Within MACE-MPA-0 (machine-learned potential), ZrFe₂SrO₆ (P4/mmm) is found to have a minimum optical phonon frequency ω_min at the Γ point (imaginary modes negative) of -217.9 cm-1.
Within MACE-MPA-0 (machine-learned potential), Mo2Ru3Ag3 (Amm2) (remark: without LO-TO splitting) is found to have a maximum zone-center phonon frequency (no LO-TO splitting) of 192 cm-1.
Within DFT-LDA, SbB₅N₆ (P6̄m2) is found to have a D(E) averaged from about 0.4 eV below to about 0.4 eV above EF of 0.155 states/eV per atom.
Ti₂BaSb₂S (P4/mmm) was studied in GGA-PBEsol, where its D(E) averaged from about 0.2 eV below to about 0.2 eV above EF equals 0.920 states/eV per atom, its spin polarisation in the vicinity of the Fermi level equals 25.27 % and its maximum local spin moment equals 0.516 Bohr magnetons.
Mg2CdZnS4 (P3m1) (on the lattice of Mg2CdZnSe4) was studied in GGA-PBEsol, where its elastic constant C13 equals 13.76 GPa, its elastic constant C33 equals 68.98 GPa, its elastic constant C44 equals 19.45 GPa, its Poisson's ratio νH in the Hill approximation equals 0.226, its polycrystalline longitudinal sound velocity equals 4.574 km/s and its transverse wave speed cT in a polycrystalline solid equals 2.722 km/s.
AgLi₃ (Fm3̄m) was studied in DFT-LDA, where its D(E) averaged from about 0.2 eV below to about 0.2 eV above EF equals 0.379 states/eV per atom and its ⟨vF⟩ equals 7.321 10⁵ m/s.
Within PET-OMat-S (machine-learned potential), NbMoN2 (P-3m1) (+0.8% biaxial strain in the (0001) plane) is found to have a volume per atom of 11 Å³ per atom.
cubic AlSb (lattice parameters set to GaSb values) was studied in GGA-PBE, where its avg. NN distance rNN equals 2.691 Å and its mean Al-site bond distance (CN = 4) equals 2.691 Å.
Experiment gives Ni (Fm-3m) a C12 of 147.3 GPa (single crystal, 293 K, adiabatic), a C44 of 118.5 GPa (single crystal, magnetically saturated), an ordered moment of 0.62 μB (for Ni, neutron scattering), a Poisson's ratio of 0.312 (polycrystal, 293 K, soft), a longitudinal speed of sound of 5600 m/s (298 K) and a transverse speed of sound of 3000 m/s (298 K). gamma-Ni was studied in GGA-PBE, where its elastic constant C12 equals 157.3 GPa, its elastic constant C44 equals 126.8 GPa, its maximum local spin moment equals 0.601 Bohr magnetons, its Poisson's ratio νH in the Hill approximation equals 0.296, its polycrystalline longitudinal sound velocity equals 5.974 km/s and its transverse wave speed cT in a polycrystalline solid equals 3.218 km/s.
Within r²SCAN, Pd (Fm3̄m) is found to have a D(E) averaged from about 0.2 eV below to about 0.2 eV above EF of 2.072 states/eV per atom and a ⟨vF⟩ of 2.897 10⁵ m/s.
ordered Ba₀.₅Sr₀.₅VO₃ (P6̄m2) (FM) was studied in GGA-PBEsol, where its net spin moment equals 0.0 μB per atom.
A two-dimensional structure of MoS₂ (in-plane strain: -0.8%, biaxial) was studied in GGA-PBEsol, where its strain energy per atom equals 2.223 meV atom⁻¹ and its average in-plane stress σ2D (+ tensile, − compressive) equals -1.444 N/m.
Within MACE-MPA-0 (machine-learned potential), Nb₂AlLiO₆ (Pmm2) is found to have a formation energy per atom of -2.5 eV atom⁻¹.
Within HSE06@PBE, AlGa₂YN₄ (Pm) (uniaxially strained by -0.8% along [100]) is found to have a calculated lowest direct bandgap of 2.983 eV.
Within GGA-PBEsol, ordered Si₂.₅Ge₀.₅N₄ (Pm) (uniaxially strained by +1.5% along [100]) is found to have a volume per atom of 11 Å³ per atom.
FeBi₂InO₆ (R3) was studied in PET-OMat-S (machine-learned potential), where its elastic constant C44 equals 38.44 GPa, its Poisson's ratio νH in the Hill approximation equals 0.324, its polycrystalline longitudinal sound velocity equals 4.315 km/s, its transverse wave speed cT in a polycrystalline solid equals 2.201 km/s and its elastic-constant Debye temperature TD equals 305.2 K.
Within PET-OMat-S (machine-learned potential), PtAuZn2Ge2 (R3m) is found to have an isotropic shear modulus μ (Hill approximation) of 12.00 GPa, an aggregate Young's modulus Y (VRH) of 34.52 GPa, an elastic constant C11 of 114.9 GPa, an elastic constant C12 of 85.05 GPa, an elastic constant C13 of 80.01 GPa and an elastic constant C33 of 114.3 GPa.
ZrGeO₄ (P4/mmm) was studied in HSEsol, where its calculated E_gap equals 0.2 eV.
Within r²SCAN, CaAl2HfO6 (P4/mmm) is found to have a calculated lowest direct bandgap of 3.345 eV.
greenockite (CdS) (+2% strain along the [112̄0] axis, no transverse cell relaxation) was studied in GGA-PBEsol, where its minimum optical phonon frequency ω_min at the Γ point (imaginary modes negative) equals 45.75 cm-1.
K₅NCl₂ (P4/mmm) was studied in SevenNet-0 (machine-learned potential), where its elastic constant C11 equals 16.72 GPa, its elastic constant C12 equals 10.03 GPa, its elastic constant C13 equals 9.93 GPa, its elastic constant C33 equals 16.31 GPa and its elastic constant C44 equals 0.10 GPa.
Ta₂ScYO₈ (P2) (+0.5% biaxial strain parallel to (001)) was studied in DFT-LDA, where its volume per atom equals 11 Å³ per atom.
ordered Sc₀.₆Al₀.₄N (R3̄m) (-4.5% biaxial strain parallel to (0001)) was studied in PET-OMat-S (machine-learned potential), where its strain energy per atom equals 73.88 meV atom⁻¹ and its average in-plane stress (tensile positive) equals -27.73 GPa.
Within DFT-LDA, Cd4HgS5 (Imm2) is found to have a minimum optical phonon frequency ω_min at the Γ point (imaginary modes negative) of 28.37 cm-1.